Calculated properties

NbVB4 (P6/mmm) by r2SCAN -> shear modulus of elasticity 234 GPa, Young's modulus E 555 GPa
BaIn2P2 (P63/mmc) by r²SCAN+rVV10 -> net spin moment 0.00 μ_B/atom
kesterite Cu2ZnGeS4 by a photovoltaic cell's simulation (drift-diffusion, with HSE06's gap and AMSET on r²SCAN's bands) -> photovoltaic efficiency η in sunlight 15.44 %, fill factor (FF) under sunlight 84 %, short-circuit current per unit incident power under solar illumination 149 mA/W, open-circuit voltage under solar illumination 1.24 V
zinc-blende ZnS (F-43m) by r²SCAN+rVV10 -> atomic volume 19.4 Å^3/atom [experiment: volume = 19.78 Å³/atom (diffraction)]
chalcopyrite NaPN2 (I-42d) by HSE06 -> E_form -0.70 eV atom⁻¹
Ca2BN2Cl (Pnma) by diffusion Monte Carlo on cohesion (with LDA's fixed nodes, against r²SCAN) -> DMC correction to E_coh -0.10 eV atom⁻¹
CaCd2P2 (P-3m1) by AFQMC on the volume (with the RPA's size correction and r²SCAN+rVV10's curve) -> AFQMC bulk modulus 65.3 GPa, V_AFQMC 22.06 Å^3/atom [experiment: volume = 22.28 Å³/atom (diffraction)]
LiAlGeS4 (I-4) by r2SCAN -> shear modulus of elasticity 19 GPa, Young's modulus E 47 GPa